Computed values

NiIr7 (Fm-3m) was studied in DFT (r2SCAN), where its volume equals 14 A^3/atom.
Within mBEEF, rutile SnO2 (P42/mnm) (-4.5% uniaxial strain along [110]) is found to have a volume of 12 A^3/atom. Experiment gives unstrained SnO2 (P42/mnm) a volume of 11.97 Å³/atom (diffraction).
NbNiGa (F-43m) was studied in DFT (LDA), where its volume equals 15 A^3/atom.
ordered In0.5Ga0.5VO4 (C2/m) was studied in DFT (r2SCAN), where its volume equals 12 A^3/atom.
Within hybrid DFT (HSE06), TiAuAl (P-62m) is found to have a volume of 16 A^3/atom.
Within PET-MAD-S 1.6 (machine-learned potential), SnHgS2 (P-3m1) is found to have a volume of 27 A^3/atom.
Within DFT (PBEsol), ordered CoPSe0.75S0.25 (R3) is found to have a volume of 14 A^3/atom.
Pd3CuGa2 (P4/mmm) was studied in MACE-MPA-0 (machine-learned potential), where its volume equals 15 A^3/atom.